DFT results

compound & space group & system & method & remark & result & observed \\
\hline
trigonal Sn$_{5}$SiGe$_{6}$ & No. 156 & biaxially strained by -3% in the (11$\bar{2}$0) plane & SevenNet-0+D3(BJ) (machine-learned potential) & - & atomic volume 27 Å^3/atom & - \\
hexagonal BaZrNi$_{10}$ & No. 191 & - & PBE & - & atomic volume 14 Å^3/atom & - \\
Pb2ZrTiO6 & I4/m & - & HSE06 & - & computed E$_{g}$ (direct) 3.600 eV & - \\
trigonal ordered SnS$_{1.5}$Se$_{0.5}$ & No. 156 & shear strain of +1.5% between the [11$\bar{2}$0] and [1$\bar{1}$00] directions & PBE+D3(BJ) & - & average nearest-neighbour interatomic distance 2.602 Å; smallest first-neighbour distance of selenium 2.685 Å; longest center-to-vertex distance in the Se coordination polyhedron 2.699 Å & - \\
monoclinic ordered In$_{0.5}$Ga$_{0.5}$N & No. 8 & +1% [001] uniaxial strain & SevenNet-l3i5 (machine-learned potential) & - & energy relative to the unstrained structure 0.712 meV/atom; uniaxial stress (+ tensile, − compressive) 1.661 GPa & - \\
hexagonal Li$_{8}$GeO$_{6}$ & No. 185 & - & rigid-ion Morse (force field) & - & incompressibility 106 GPa & - \\
CdSnHg2Te4 & Pmmm & - & WC & - & near-Fermi-level density of states (DOS, window half-width ≈ 0.2 eV) 0.382 states/eV per atom & - \\
tetragonal ordered Ta$_{0.25}$Nb$_{0.75}$Co$_{2}$ & No. 115 & biaxially strained by -1% in the (001) plane & MACE-MPA-0 (machine-learned potential) & - & energy relative to the unstrained structure 2.294 meV/atom; mean in-plane stress (negative in compression) -2.916 GPa & - \\
WMoP2I2 & P-6m2 & - & PBE+D3(BJ) & - & atomic volume 19 Å^3/atom & - \\
tetragonal HfSnSi$_{2}$O$_{8}$ & No. 119 & - & PBE0@PBE & - & computed E$_{g}$ (direct) 5.523 eV & - \\
monoclinic Fe$_{3}$CoP$_{4}$O$_{16}$ & No. 6 & - & r2SCAN & - & largest local spin magnetic moment μ$_{spin}$ 4.160 Bohr magnetons & - \\
InCr$_{2}$FeO$_{4}$Cl$_{4}$ & - & sheet & r²SCAN+rVV10 & not the ground state; doubtful & E$_{vac}$ − E$_{VBM}$ 6.5 eV & - \\
ScPb2SbO6 & P4/mmm & P4/mmm order with 33% unlike pairs & PBEsol & - & atomic volume 13 Å^3/atom & - \\
trigonal CoPtNi & No. 156 & [11$\bar{2}$0] axis strained by +1.5%, remaining dimensions unchanged & PBEsol & - & computed electronic band gap 0.0 eV & - \\
rhombohedral ordered Sc$_{0.6}$Al$_{0.4}$N & No. 166 & biaxially strained by -1.2% in the (0001) plane & PET-OMAD-S+D3(BJ) (machine-learned potential) & - & energy relative to the unstrained structure 4.734 meV/atom; mean in-plane stress (negative in compression) -6.631 GPa & - \\
LiGaTe2 & R-3m & on the lattice of InGaTe2 & PBE & - & near-Fermi-level density of states (DOS, window half-width ≈ 0.2 eV) 0.466 states/eV per atom; ⟨v$_{F}$⟩ 3.579 10⁵ m/s & - \\
orthorhombic PdAuAg$_{2}$ & No. 25 & biaxially strained by -3% in the (001) plane & PET-MAD-S 1.6 (machine-learned potential) & - & energy relative to the unstrained structure 16.21 meV/atom; mean in-plane stress (negative in compression) -5.276 GPa & - \\
double perovskite Ba$_{2}$YNbO$_{6}$ & - & - & GW (G₀W₀@PBEsol) & - & computed electronic band gap 4.5 eV & band gap 3.8 eV (powder, diffuse reflectance) \\
zinc-blende SiC & - & biaxially strained by -3% in the (111) plane & GW (G₀W₀@PBE) & - & computed E$_{g}$ (direct) 5.409 eV & unstrained SiC (3C, F-43m): smallest direct gap 5.8 eV (X5v-X1c critical point transition, assigned with band calculation, reflectivity) \\
W3MoS2Se6 & Pm & +1.5% uniaxial strain along [010] & optB88-vdW & - & hole effective mass m$_{h}$* harmonically averaged over directions 0.858 m0; energy relative to the unstrained structure 2.482 meV/atom; uniaxial stress (+ tensile, − compressive) 2.522 GPa & - \\
cubic ordered Mg$_{0.25}$Zn$_{0.75}$Se & No. 221 & - & PBE & - & polycrystalline longitudinal sound velocity 4.475 km s⁻¹; transverse wave speed c$_{T}$ in a polycrystalline solid 2.454 km s⁻¹; θ$_{D}$ from the mean sound velocity 301.1 K & - \\
AuYH4 & Cmmm & - & rev-vdW-DF2 & - & atomic volume 11 Å^3/atom & - \\
Ba2OTe & R-3m & +1.5% biaxial strain in the (11-20) plane, other dimensions held & PBE & - & computed electronic band gap 1.1 eV & unstrained Ba2OTe (P4/nmm): optical gap 3.0 eV (approximate value) \\
monoclinic Sn$_{4}$SiGeP$_{8}$ & No. 6 & - & PET-OMAD-S (machine-learned potential) & - & E$_{form}$ 0.2 eV/atom & - \\